Computed values

rev-vdW-DF2 gives WHfS2Te2 (P-6m2) a D(E) averaged from about 0.2 eV below to about 0.2 eV above EF of 0.481 states/eV per atom.
DFT-PBEsol gives InGa2Al3P6 (Pm) ((010) plane strained biaxially by +0.5%) a direction-averaged hole mass mh (harmonic mean) of 0.309 mₑ, an E_strained − E_unstrained of 0.508 meV/atom and an average in-plane stress (tensile positive) of 0.835 GPa.
DFT-r2SCAN gives Al2MnCu (P4/mmm) a calculated E_gap of 0.00 eV.
PET-MAD-S 1.6 (machine-learned potential) gives La3TlC (Pm-3m) a Voigt–Reuss–Hill shear modulus of 41.84 GPa, a Young's modulus (Voigt–Reuss–Hill average) of 102.6 GPa, a C11 of 125.7 GPa, a C12 of 30.94 GPa, a C44 of 38.50 GPa and a Hill-averaged Poisson ratio of 0.226.
DFT-PBEsol gives Cu3Se2Te (P3m1) ((0001) plane strained biaxially by +1%) a D(E) averaged from about 0.4 eV below to about 0.4 eV above EF of 0.344 states/eV per atom, an E_strained − E_unstrained of 1.588 meV/atom and an average in-plane stress (tensile positive) of 1.324 GPa.
MS2 predicts that ordered Sc0.5In0.5N (Pmmn) has a calculated E_gap of 2.01 eV.
DFT-PBE predicts that Sr2ZnMoO6 (Fm-3m) (at 7.5 GPa) has an average volume per atom of 12.3 A^3/atom. Experiment gives Sr2ZnMoO6 (I4/m) at ambient pressure a volume of 12.46 Å³/atom (diffraction).
DFT-PBE gives Pr4Mn3B6 (R-3m) an average volume per atom of 15.5 A^3/atom.
GW (G₀W₀@PBE) gives Zr2N2O (P21/m) ((001) plane strained biaxially by +3%) a calculated smallest direct gap of 2.243 eV.
PET-MAD-S 1.6 (machine-learned potential) predicts that Cd3S2Se (P3m1) (P = 3 GPa) has an average volume per atom of 25.2 A^3/atom.
DFT-PBEsol predicts that Co2Ni3Si10 (R-3m) ((0001) plane strained biaxially by -1.6%) has an out-of-plane strain ε⊥ for the (0001) orientation of 1.080 %.
PBE+D3 gives AgLaO2 (R-3m) (lattice fixed to that of KLaO2) an effective mass of electrons of 0.35 mₑ.
MACE-MPA-0 (machine-learned potential) gives sodium nitrate (NaNO3) (R3m) a formation energy from the elements of -1.10 eV/atom. In experiments on NaNO3 (R-3c), the formation enthalpy is -467 kJ/mol (298 K).
r2SCAN+rVV10 gives PtSTe (R3m) a lowest ω_opt(Γ) (< 0 if imaginary) of 90.92 1/cm.
PW91 predicts that zinc blende Si0.5Ge0.5 (F-43m) has a calculated E_gap of 0.62 eV. In experiments on Si0.5Ge0.5 (alloy, amorphous), the optical gap is 1.43 eV (film, hydrogenated a-Si,Ge:H, about 50 at.% Ge, magnetron sputtered, Tauc plot).
DFT-r2SCAN gives WCrGe2Si2 (Amm2) (-1% biaxial strain in the (100) plane) an E_strained − E_unstrained of 4.288 meV/atom and an average in-plane stress (tensile positive) of -5.214 GPa.
DFT-PBE gives Ru (Im-3m) (remark: doubtful: it includes the strain energy of another functional's geometry) an energy with respect to the hexagonal close-packed structure of 626.9 meV/atom.
SevenNet-l3i5 (machine-learned potential) gives Ba2HfTiSe6 (P-3m1) a formation energy from the elements of -1.57 eV/atom.
DFT-PBEsol predicts that PbAl2ZrO6 (R32) has an average volume per atom of 10.4 A^3/atom.
DFT-PBEsol gives W2MoS6O3 (Cmmm) (P = 2 GPa) a D(E) averaged from about 0.4 eV below to about 0.4 eV above EF of 0.302 states/eV per atom.
CHGNet 0.3.0 (machine-learned potential) gives MnCuF4 (Cmmm) a lowest ω_opt(Γ) (< 0 if imaginary) of -235.2 1/cm.
DFT-r2SCAN gives CuBiO2 (Immm) an effective mass of electrons of 0.38 mₑ.
r2SCAN+D3(BJ) predicts that bismuth tellurochloride (BiTeCl) (P63mc) (uniaxial [0001] strain of -0.75%) has an average volume per atom of 33.0 A^3/atom.
DFT-PBE predicts that Zr2Ag (I4/mmm) (+1% uniaxial strain along [100]) has an average volume per atom of 21.6 A^3/atom. When unstrained Zr2Ag (I4/mmm) is measured, the volume is 21.08 Å³/atom (diffraction).